DFT results

compound & symmetry & theory & remark & result & experimental value \\
\hline
hetaerolite (zinc manganite) & - & r2SCAN+D3 & - & average volume per atom 11 Å^3/atom & volume = 10.80 Å³/atom (diffraction) \\
calcite-type cadmium carbonate & - & HSE06 & - & bulk modulus B 100 GPa & bulk modulus = 98 GPa (powder, 295 K, X-ray P-V data to 7.3 GPa) \\
rock salt strontium selenide & Fm-3m & r2SCAN+rVV10 & - & static εr 10 & static permittivity = 8.5 \\
cubic zirconia & Fm-3m & r2SCAN0 & - & highest Γ phonon frequency (with NAC) 701 cm^-1; LO phonon frequency at Γ 701 cm^-1 & zone-centre LO phonon = 680 cm⁻¹ (fluorite) \\
copper cobalt tin sulfide (Cu2CoSnS4) & I-42m & revPBE+D3 & D3 may have made this false & lattice parameter along the a axis 5.317 Å; c 10.507 Å & a = 5.399 Å (tetragonal) \\
monoclinic copper(II) fluoride & - & B3LYP & - & calculated direct gap Eg^dir 4.66 eV & - \\
Eu2ZnGe2OS6 & P-421m & PBEsol & in its own antiferromagnetic order & magnetization M 0.0 μB per atom & - \\
CdI2-type germanium diiodide & P-3m1 & PBE0 & - & average volume per atom 40 Å^3/atom & GeI2 (P-6m2): volume = 32.94 Å³/atom (diffraction) \\